Sb2 Se2 Te1 in No. 166, uniaxial strain ε = -1% along [11-20]
functional: r2SCAN+D3(BJ)
remark: without LO-TO splitting
highest zone-center phonon: 198 cm⁻¹

TaS2 in P-3m1, on the lattice of TaSe2
functional: HSE06+D3(BJ)
remark: without LO-TO splitting
highest zone-center phonon: 380 cm⁻¹
expt.: unstrained TaS2 (2H, P63/mmc): highest zone-centre phonon 404 cm⁻¹ (single crystal, 300 K, Raman spectroscopy)

hexagonal CdSe, biaxially strained by +0.8% in the (11-20) plane
functional: r²SCAN
remark: without LO-TO splitting
highest zone-center phonon: 182 cm⁻¹

Ti3N4 in R-3m
functional: PET-OMAD-S (machine-learned potential)
remark: without LO-TO splitting
highest zone-center phonon: 712 cm⁻¹

KAgO in P4/nmm
functional: GGA-PBEsol
remark: without LO-TO splitting
highest zone-center phonon: 322 cm⁻¹

Rh2 Ta1 Zr1 in No. 123
functional: HSE
remark: without LO-TO splitting
highest zone-center phonon: 180 cm⁻¹

As1 Ba2 La2 P1 in No. 74
functional: r²SCAN
remark: without LO-TO splitting
highest zone-center phonon: 187 cm⁻¹

Al1 Ge2 Mg1 Y1 in No. 156
functional: r²SCAN
remark: without LO-TO splitting
highest zone-center phonon: 302 cm⁻¹

S5 Se1 Ti2 Zr1 in No. 156
functional: HSE06+D3(BJ)
remark: without LO-TO splitting
highest zone-center phonon: 405 cm⁻¹

Au1 Ba2 In3 in No. 8
functional: CHGNet 0.3.0 (machine-learned potential)
remark: without LO-TO splitting
highest zone-center phonon: 78 cm⁻¹

Co3 Fe1 Pd2 in No. 10, fixed FeCo3Ni2 cell
functional: GGA-PBEsol
remark: without LO-TO splitting
highest zone-center phonon: 369 cm⁻¹

Co2PdSn4 in R-3m
functional: HSE
remark: without LO-TO splitting
highest zone-center phonon: 221 cm⁻¹

Ga1 In4 P2 Sb3 in No. 160, biaxially strained by +1.6% in the (0001) plane
functional: GGA-PBEsol
remark: without LO-TO splitting
highest zone-center phonon: 301 cm⁻¹

SrBiAsO6 in P312, -1.2% biaxial strain in the (0001) plane
functional: HSE
remark: without LO-TO splitting
highest zone-center phonon: 692 cm⁻¹

Pd1 Zn1 Zr4 in No. 123
functional: r²SCAN
remark: without LO-TO splitting
highest zone-center phonon: 222 cm⁻¹

Al2 Ge1 N4 Zn1 in No. 121
functional: GGA-PBEsol
remark: without LO-TO splitting
highest zone-center phonon: 727 cm⁻¹

C5 Mo2 Si2 Ta1 in No. 156
functional: GGA-PBEsol
remark: without LO-TO splitting
highest zone-center phonon: 792 cm⁻¹

BaIn2Ga2 in I4/mmm, at 6 GPa
functional: HSEsol+SOC
remark: without LO-TO splitting
highest zone-center phonon: 259 cm⁻¹

Bi1 Cs1 F6 Rb2 in No. 146
functional: HSEsol
remark: without LO-TO splitting
highest zone-center phonon: 436 cm⁻¹

LiMgInO3 in Imm2
functional: PET-OMat-S (machine-learned potential)
remark: without LO-TO splitting
highest zone-center phonon: 553 cm⁻¹

Rb2TeSOF4 in Cm
functional: GGA-PBEsol
remark: without LO-TO splitting
highest zone-center phonon: 789 cm⁻¹

Br4 Cd1 Rb2 in No. 139
functional: HSE
remark: without LO-TO splitting
highest zone-center phonon: 148 cm⁻¹

Ge1 O4 Zr1 in No. 65, external pressure of 4 GPa
functional: GGA-PBEsol
remark: without LO-TO splitting
highest zone-center phonon: 803 cm⁻¹
expt.: Ge1 O4 Zr1 (I41/a) at ambient pressure: highest zone-centre phonon 802 cm⁻¹ (powder, Raman spectroscopy)

SrCu2F6 in P-31m, on the lattice of SrNi2F6
functional: r²SCAN
remark: doubtful: the result may have an error that comes from the set-up or the analysis; without LO-TO splitting
highest zone-center phonon: 687 cm⁻¹

Na3H2F in P-3m1
functional: PET-MAD-S 1.6 (machine-learned potential)
remark: without LO-TO splitting
highest zone-center phonon: 916 cm⁻¹

CaC2-III in No. 12
functional: r2SCAN+D3(BJ)-ATM
remark: without LO-TO splitting
highest zone-center phonon: 1938 cm⁻¹
expt.: CaC2 (I4/mmm): highest zone-centre phonon 1858 cm⁻¹ (Raman)

Au1 Ca1 Cu1 in No. 44
functional: HSE
remark: without LO-TO splitting
highest zone-center phonon: 201 cm⁻¹

Br in No. 166
functional: rVV10
remark: without LO-TO splitting
highest zone-center phonon: 244 cm⁻¹
expt.: Br (Cmce): highest zone-centre phonon 302 cm⁻¹ (Raman spectroscopy)

orthorhombic NiGe in No. 62, uniaxial strain ε = -2% along [001]
functional: HSE
remark: without LO-TO splitting
highest zone-center phonon: 279 cm⁻¹

LiInSSe in I212121, +3% uniaxial strain along [100]
functional: GGA-PBEsol
remark: without LO-TO splitting
highest zone-center phonon: 352 cm⁻¹

HfTi3C2N2 in P4/mmm
functional: SevenNet-0 (machine-learned potential)
remark: without LO-TO splitting
highest zone-center phonon: 639 cm⁻¹

C5 Si4 Zr1 in No. 82, fixed TiSi4C5 cell
functional: HSE
remark: without LO-TO splitting
highest zone-center phonon: 871 cm⁻¹